At the DFT-r2SCAN level, orthorhombic RuNa₂O₄ (Fddd) shows a volume of 14.7 Å³ per atom. Experimentally, RuNa2O4 (P21/c) has a volume of 12.79 Å³/atom (diffraction). At the DFT-HSE06 level, orthorhombic VMnBO₄ (Pnma) shows a volume of 9.4 Å³ per atom. According to DFT-r2SCAN, rhombohedral Zr₃O (R-3) has a volume of 18.0 Å³ per atom. In experiments on Zr3O (R-3c), the volume is 17.83 Å³/atom (diffraction). At the DFT-r2SCAN level, a (0 1 0)-oriented orthorhombic MoGaZn₂N₄ surface (Pmn2₁) shows a surface energy of 0.98 J/m². At the DFT-r2SCAN level, cubic Al₉Ga₆RuSc₁₆ (Fm-3m) shows a net moment of 0.00 μB per atom. At the DFT-r2SCAN level, monoclinic VZrGe₂ (P2₁/m) shows a volume of 17.2 Å³ per atom. According to DFT-r2SCAN, rhombohedral NbScMg₂O₆ (R3) has a bulk modulus of 161 GPa. According to DFT-r2SCAN, monoclinic Nb₅N₄ (Pm) has a net moment of 0.00 μB per atom. According to DFT-r2SCAN, tetragonal Ag₂SiO₅ (P4/mmm) has a volume of 14.7 Å³ per atom. According to PBEsol+DMFT at 600 K with U = 3.5 eV, paramagnetic, monoclinic VSi₁₇N₂₄ (Pm) (u: 3.5, double counting: following, bands: pbesol, kelvin: 600) has a paramagnet's gap by DMFT of 0.0 eV, a mass enhancement by DMFT of 2.22, an electronic heat capacity coefficient γ by DMFT, per formula unit of 27.3 mJ/(mol K²), a paramagnet's largest lasting local moment along one axis by DMFT of 0.85 μB and a largest instantaneous local moment along one axis by DMFT of 1.71 μB. At the DFT-r2SCAN level, orthorhombic PdLi₂₅Te₁₃ (Pmmm) shows a volume of 22.9 Å³ per atom. At the r2SCAN+U level, tetragonal V₂AlO₄ (I4₁/amd) shows a net moment of 0.00 μB per atom. At the r2SCAN+rVV10 level, orthorhombic TaY₂Te₅ (Pnma) shows a density of 7.37 g/cm³, an energy above competing phases of 133 meV/atom, a cohesive energy of 4.77 eV/atom and a states at Fermi level of 0.07 per eV per atom. At the the RPA on formation and cohesion (on r2SCAN's orbitals) level, NiPdSi (P-62m) shows a formation energy by the RPA of -0.57 eV per atom and a cohesive energy by the RPA of 4.67 eV per atom. According to DFT-r2SCAN, monoclinic Mo₂WN₃ (C2/m) has an energy of formation of -0.52 eV per atom. At the DFT-HSE06 level, Al4TaV3B2O16 (P2/m) shows a calculated least direct gap of 2.82 eV, a density of 4.98 g/cm³ and an energy above competing phases of 60 meV/atom.